Calculated properties

LDA gives trigonal In2GaN3 (P-3m1) (under biaxial strain of +0.75% in the (10-10) plane) a lattice constant c of 7.839 Å, a density of 8.336 g/cm³, a mean distance to the nearest neighbour of 2.199 Å, a shortest distance from Ga to its first shell of neighbours of 2.125 Å, a longest distance from Ga to its first shell of neighbours of 2.183 Å and a strain normal to the (10-10) plane of -0.599 %.
PBE predicts that Pt2Cu3 (I4/mmm) (remark: doubtful) has a lattice constant c of 17.61 Å.
PBEsol gives monoclinic silicon dioxide (C2/c) (-4.5% [010] uniaxial strain) (remark: doubtful) a lattice constant c of 8.707 Å.
PBE+D3(BJ) predicts that rhombohedral tantalum ditelluride (R-3m) (+1.5% [11-20] uniaxial strain) has a lattice constant c of 20.50 Å, a density of 9.245 g/cm³, a mean distance to the nearest neighbour of 2.788 Å, a shortest distance from Te to its first shell of neighbours of 2.788 Å, a longest distance from Te to its first shell of neighbours of 2.794 Å and a mean transverse strain of -0.257 %. In experiments on unstrained TaTe2 (rhombohedral, R-3m), the density is 9.4 g/cm³.
PBEsol gives LuH3O3 (P63) (+3% biaxial strain in the (11-20) plane) a lattice constant c of 3.523 Å, a density of 6.481 g/cm³, a mean distance to the nearest neighbour of 1.172 Å, a shortest distance from Lu to its first shell of neighbours of 2.325 Å, a longest distance from Lu to its first shell of neighbours of 2.826 Å and a strain normal to the (11-20) plane of -2.517 %.
LDA gives rhombohedral RuFe3C4 (R3) (under biaxial strain of -0.75% in the (11-20) plane) a lattice constant c of 6.925 Å, a density of 7.755 g/cm³, a mean distance to the nearest neighbour of 1.872 Å, a shortest distance from Ru to its first shell of neighbours of 1.954 Å, a longest distance from Ru to its first shell of neighbours of 2.014 Å and a strain normal to the (11-20) plane of 0.243 %.
PBE gives Zr3CN (R3c) (+1% biaxial strain in the (10-10) plane) a lattice constant c of 16.11 Å, a density of 6.561 g/cm³, a mean distance to the nearest neighbour of 2.291 Å, a shortest distance from C to its first shell of neighbours of 2.307 Å, a longest distance from C to its first shell of neighbours of 2.357 Å and a strain normal to the (10-10) plane of -0.837 %.
PBE predicts that trigonal HgZnSSe (P3m1) (remark: doubtful) has a lattice constant c of 20.64 Å.
rev-vdW-DF2 predicts that trigonal SbBN2 (P3m1) (remark: doubtful) has a lattice constant c of 15.21 Å.
PBEsol predicts that hcp thulium (-3% [11-20] uniaxial strain) has a lattice constant c of 5.771 Å, a density of 9.197 g/cm³, a mean distance to the nearest neighbour of 3.414 Å, a shortest distance from Tm to its first shell of neighbours of 3.414 Å, a longest distance from Tm to its first shell of neighbours of 3.537 Å and a mean transverse strain of 0.888 %. In the lab, unstrained Tm (hcp, P63/mmc) shows a = 3.54, c = 5.56 Å (298 K) and a density of 9.332 g/cm³ (298 K).
r²SCAN predicts that hexagonal scandium monotelluride (P63/mmc) (-1.5% [11-20] uniaxial strain) has a lattice constant c of 13.85 Å, a density of 5.649 g/cm³, a mean distance to the nearest neighbour of 2.916 Å, a shortest distance from Sc to its first shell of neighbours of 2.896 Å, a longest distance from Sc to its first shell of neighbours of 2.990 Å and a mean transverse strain of 0.496 %. Experiment gives unstrained ScTe (P63/mmc) a = 4.097, c = 13.602 Å (293 K, diffraction). Experiment gives unstrained ScTe (hexagonal, P63/mmc) a density of 5.65 g/cm³ (298 K).
PBEsol predicts that Ga5AsSb4 (R3m) (-1% biaxial strain in the (10-10) plane) has a lattice constant c of 51.64 Å, a density of 5.597 g/cm³, a mean distance to the nearest neighbour of 2.572 Å, a shortest distance from As to its first shell of neighbours of 2.443 Å, a longest distance from As to its first shell of neighbours of 2.564 Å and a strain normal to the (10-10) plane of 0.686 %.
PBE predicts that tetragonal KLaSn2O6 (P4/mmm) (remark: doubtful) has a lattice constant c of 8.260 Å.
PBEsol predicts that rhombohedral Al7Te10 (R32) (under biaxial strain of -1% in the (10-10) plane) has a lattice constant c of 17.71 Å, a density of 4.604 g/cm³, a mean distance to the nearest neighbour of 2.604 Å, a shortest distance from Al to its first shell of neighbours of 2.557 Å, a longest distance from Al to its first shell of neighbours of 2.674 Å and a strain normal to the (10-10) plane of 0.608 %. In the lab, unstrained Al7Te10 (R32) shows a = 14.395, c = 17.932 Å (crystal structure determination).
r²SCAN predicts that HgTe (P3221) has a lattice constant c of 10.39 Å, a density of 8.317 g/cm³, a mean distance to the nearest neighbour of 2.716 Å and a shortest distance from Hg to another atom of 2.716 Å. When HgTe (F-43m) is measured, the density is 8.17 g/cm³.
PBEsol predicts that Pb2ZrTiO6 (R3m) (remark: doubtful) has a lattice constant c of 14.17 Å and a mean distance from the Zr site to its 6 nearest neighbours of 2.099 Å.
PBE predicts that trigonal Al2GaP2As (P3m1) (under biaxial strain of +1.5% in the (10-10) plane) has a lattice constant c of 9.813 Å, a density of 3.248 g/cm³, a mean distance to the nearest neighbour of 2.416 Å, a shortest distance from Ga to its first shell of neighbours of 2.414 Å, a longest distance from Ga to its first shell of neighbours of 2.464 Å and a strain normal to the (10-10) plane of -0.885 %.
rev-vdW-DF2 predicts that rhombohedral SnSb2Se2Te2 (R3m) (+3% [1-100] uniaxial strain) has a lattice constant c of 39.69 Å, a density of 6.128 g/cm³, a mean distance to the nearest neighbour of 2.936 Å, a shortest distance from Se to its first shell of neighbours of 2.839 Å, a longest distance from Se to its first shell of neighbours of 3.250 Å and a mean transverse strain of -0.987 %.
rev-vdW-DF2 predicts that WCrTe4 (P-6m2) (-2.4% biaxial strain in the (0001) plane) (remark: doubtful: the cells may be in different spin or electronic states, so their differences needn't come from the stated change) has a lattice constant c of 13.95 Å, a density of 8.400 g/cm³, a mean distance to the nearest neighbour of 2.684 Å, a shortest distance from W to its first shell of neighbours of 2.732 Å, a longest distance from W to its first shell of neighbours of 2.732 Å and a strain normal to the (0001) plane of 1.075 %.
PBE+D3(BJ) gives Al2TeSe (R3m) (remark: doubtful) a lattice constant c of 24.92 Å.
r²SCAN gives orthorhombic HfVTi2O8 (Pmm2) (remark: doubtful) a lattice constant c of 10.38 Å.
PBEsol predicts that rhombohedral Al2AsP (R3m) (under biaxial strain of +1.5% in the (11-20) plane) has a lattice constant c of 39.21 Å, a density of 3.001 g/cm³, a mean distance to the nearest neighbour of 2.414 Å, a shortest distance from P to its first shell of neighbours of 2.394 Å, a longest distance from P to its first shell of neighbours of 2.424 Å and a strain normal to the (11-20) plane of -0.906 %.
PBE predicts that rhombohedral Cs4InNbBr12 (R-3m) (-0.8% [11-20] uniaxial strain) has a lattice constant c of 39.34 Å, a density of 3.903 g/cm³, a mean distance to the nearest neighbour of 2.864 Å, a shortest distance from Br to its first shell of neighbours of 2.546 Å, a longest distance from Br to its first shell of neighbours of 2.736 Å and a mean transverse strain of 0.231 %.
PBEsol predicts that tetragonal trimolybdenum phosphide (I-42m) (-1.6% [100] uniaxial strain) has a lattice constant c of 4.821 Å, a density of 9.341 g/cm³, a mean distance to the nearest neighbour of 2.444 Å, a shortest distance from Mo to its first shell of neighbours of 2.413 Å, a longest distance from Mo to its first shell of neighbours of 3.192 Å and a mean transverse strain of 0.564 %. When unstrained Mo3P (α-V3S type, I-42m) is measured, a = 9.794, c = 4.827 Å and the density is 9.07 g/cm³ (298 K).